8-formula-unit brookite TiO2 cell containing 2 Bi in place of Ti and 1 vacant O site, most stable of the configurations tested, unstressed, P1 space group / HSE06 on r2SCAN+rVV10 geometries (remark: not checked against measurements; the brookite cell is partly reconstructed; the brookite cell's phonons weren't tested) / calculated band gap: 3.64 eV
surface reaction CHNH2_ads → CNH2_ads + H_ads on HfN(100), Hf/N termination / RPBE//rev-vdW-DF2 (remark: not checked against measurements; the program warned about an electronic state) / reaction energy (each species adsorbed separately): 0.49 eV
orthorhombic RhSi in Pnma, #62, O hopping between interstitial positions, highest saddle point on the [010] migration path, O adjacent to 2 Si / r²SCAN / shortest O-Si distance: 1.66 Å / distance of O from the nearest ideal Si site: 1.25 Å / length of O's hop: 1.59 Å
Ti(N(CH3)2)4 adsorbed on Al-terminated γ-TiAl(110) / rev-vdW-DF2 (remark: this method missed its lab check on binding energies) / harmonic free energy of adsorption at 10 Pa (200 °C): 0.28 eV / harmonic free energy of adsorption at 10 Pa (300 °C): 0.66 eV / harmonic free energy of adsorption at 10 Pa (400 °C): 1.02 eV
cubic Sc2O3, S_O / HSE06 / distance from the S atom to its nearest neighbour, Sc (charge 0): 2.32 Å / displacement of the S atom from the lattice site (charge 0): 0.30 Å
CuP2 in P21/c / rev-vdW-DF2 / volume: 16.2 Å³/atom [experimental value: volume 16.14 Å³/atom (diffraction)]
the gas-phase dissociation nPrSH⁺ → CH3CH2CH2S + H⁺, parent molecule: 1-propanethiol / ωB97M-V//ωB97X-D3(BJ) (remark: not checked against measurements) / dissociation energy at 0 K: 8.04 eV
neutral Pd atom interacting with a neutral In atom in vacuum, zero of energy at infinitely separated atoms, lowest electronic state obtained / scalar-relativistic PBE0 (remark: not checked against measurements) / interaction energy (0.35 Å apart): 8707.1 eV / interaction energy (0.4 Å apart): 5992.3 eV / interaction energy (0.45 Å apart): 4319.6 eV / interaction energy (0.5 Å apart): 3210.1 eV / interaction energy (0.6 Å apart): 1831.6 eV / interaction energy (0.7 Å apart): 1045.5 eV
splitting of chemisorbed SiCl3I into adsorbed SiCl3 and an iodine adatom on Si-terminated C54-type TiSi2(111) / RPBE//rev-vdW-DF2 (remark: the reactant is unbound in this method, so this means little) / activation barrier from the adsorbed reactant: 0.45 eV
amorphous ternary oxide containing indium and gallium in a mole ratio of 3 to 1, O atom (of a hydroxyl; neighbours In at 2.18 Å (which has 6 O), In at 2.21 Å (5 O), In at 2.24 Å (6 O); H at 0.988 Å; 0.99 Å from the defect) at interstitial H (charge +1; as a hydroxyl; nearest metals In at 2.5 Å, In at 2.6 Å, In at 2.8 Å, In at 2.9 Å and In at 2.9 Å) / r2SCAN ΔSCF (remark: a learned potential made the glass; without the cell's charged background, about 0.2 eV higher per unit of positive charge) / core-level O 1s binding-energy shift (relative to its element's mean in the defect-free film): 1.74 eV
O2-for-S substitution in a free-standing octahedral (1T) SnS2 monolayer / r2SCAN+rVV10 / most stable charge with Fermi level in mid gap: 0.00 e
1T-HfS2, P_i, Δμ_i = 0 for all elements, relative to the elemental phases / rev-vdW-DF2 with HSE06 band edges (remark: a lower state may be missing; the guest may have taken a host atom's site; not checked against measurements) / formation energy with Fermi level in mid gap: 0.98 eV / most stable charge with Fermi level in mid gap: 3 e
alpha-quartz SiO2(0001) bearing 9.7 geminal silanol groups per square nanometer, C atom (bonded to 3 H and Al; one of 2 alike) of intact adsorbed AlMe2(OiPr), coverage 0.70 × 10¹⁴ cm⁻² / r2SCAN on r2SCAN+rVV10 geometries / Bader charge of C (ground state): -0.69 e / Bader charge of C (with the core hole, counting its charge): -1.37 e / adsorbate's gain of Bader electrons with the core hole (which overstates the charge transfer): 0.06
amorphous phase of In-Ga-Zn-O with 2:2:1 cation stoichiometry, O atom (bonded to 2 In, 1 Ga and 1 Zn at 1.88 to 2.36 Å), pristine, quenched model 5 / HSE06 on r2SCAN geometries (remark: such values missed their lab check; a learned potential made the glass; the sign means little, as η is near 1) / quadrupole coupling C_Q of ¹⁷O: -2.21 MHz
hydroxylated MgO(111), with 13.1 bridging OH per nm², band of the antisymmetric C-H stretch of CH3 bonded to Si (6 modes per cell) at the reacting site after the step O-H* + SiMe3(NMe2) → O-SiMe3* + HNMe2, 0.9 nm² cell / PBEsol (remark: not checked against measurements; the product may have lower forms) / infrared intensity (per cell, field normal to the surface): 26 km/mol
gaseous tris(tert-butoxy)(hydroxy)silane (Si(OH)(OtBu)3), C atom (bonded to 3 H and C; one of 9 alike), isolated molecule / PBEsol ΔSCF on r2SCAN+rVV10 geometries / core-level C 1s binding energy (from the vacuum level, calibrated to one measured line): 290.20 eV / core-level C 1s binding-energy shift (relative to C bonded to 4 H in gaseous CH4): -0.64 eV
bare TiN(100), bis(ethylcyclopentadienyl)ruthenium adsorbed on a full inhibitor layer of thiophene (bound by thiophene → C4H3S* + ½ H2; 3.9 per nm²), 1.78 nm² cell / optB88-vdW//r2SCAN+rVV10 (remark: not checked against measurements) / molecular adsorption energy (negative if bound): -1.12 eV
4H-SiC(0001):H (1 H per top Si), etch step (*C)2SiF2 + HF(g) → (*C)SiF3 + *CH (HF breaking the Si-C back bond; once the site has reacted with 1 HF), 0.98 nm² surface cell / transition-state theory on r2SCAN+rVV10 (remark: this method missed its lab check on barriers; on the hexagonally stacked one of this polytype's two terraces) / log10 of the rate of crossing the barrier in s⁻¹ (from the gas at 1 Torr, per free site, 25 °C): -27.5 / log10 of the rate of crossing the barrier in s⁻¹ (from the gas at 1 Torr, per free site, 250 °C): -14.7 / log10 of the rate of crossing the barrier in s⁻¹ (from the gas at 1 Torr, per free site, 600 °C): -7.8 / log10 of the rate constant of crossing the barrier in s⁻¹ (from the adsorbed state, 25 °C): -21.8 / log10 of the rate constant of crossing the barrier in s⁻¹ (from the adsorbed state, 250 °C): -7.7
(110) face of silicon in which every outermost atom carries one hydrogen atom, reaction SiH3Me → SiH2Me* + H* (opening one of the surface's Si-Si bonds; SiH3Me = methylsilane), surface cell area 1.25 nm², p = 10 Pa / transition-state theory on optB88-vdW//r2SCAN+rVV10 (remark: r2SCAN+rVV10 missed its lab check on sticking probabilities; with estimated vibrations) / log10 of the rate constant of the reaction from the adsorbed state in s⁻¹ (250 °C): -13.2
orthorhombic HfSi2 in Cmcm, #63, Hf_i / r2SCAN + transition-state theory with r2SCAN vibrations (remark: this method missed its lab check on diffusion in compounds; its lowest form is Hf on Si's site plus Si interstitial; a lower path may exist) / log10 of the defect's own diffusion coefficient in cm²/s at 300 °C (along c): -12.4
gaseous Rh(C5H6ClO2)3 (C5H6ClO2 has SMILES CC(=O)C(Cl)=C(C)[O-]), from the crystal with space group C2/c, 2 formula units per primitive cell, hypothetical packing copied from the Fe analogue / rev-vdW-DF2 / dipole moment: 0.00 D / mean Rh-O bond length: 1.994 Å
gas-phase reaction Si(CH3)3(N(CH3)2) + HOSiH2OSiH2OH → Si(CH3)3(OSiH2OSiH2OH) + HN(CH3)2, path: proton relay through the neighboring OH; second reactant: a molecular model of a pair of neighbouring silanols; surface modeled: silica / r2SCAN-D4 on a saddle from the learned potential OrbMol-v2 (remark: not checked against measurements; DFT didn't confirm this saddle; the direct proton transfer may be lower) / transition-state electronic energy relative to the separated reactants (singlet path): 9.1 kJ/mol
Cu diffusion along the Σ3(111)[1-10] symmetric tilt GB in fcc Al / RPBE (remark: the same calculation in r2SCAN missed its lab check) / energy of the substitutional Cu above the most stable state of Cu there: 0.00 eV / energy of the pair of substitutional Cu and a vacancy on Al sites above the most stable state of Cu there: 0.56 eV / energy of the Cu interstitial or interstitialcy above the most stable state of Cu there: 1.32 eV
reaction Ta(N(CH3)2)5(g) + 3 Al(CH3)3(g) → Al3Ta(s) + 5 CH3NCH2(g) + 2 C2H6(g) + 5 CH4(g) / r2SCAN+rVV10//rev-vdW-DF2 (remark: this method missed its lab check, putting depositions too far uphill) / electronic reaction energy: 1.41 eV / reaction free energy with each gas at 1 bar (200 °C): -3.53 eV / reaction free energy with each gas at 1 bar (300 °C): -4.49 eV / reaction free energy with each gas at 1 bar (400 °C): -5.44 eV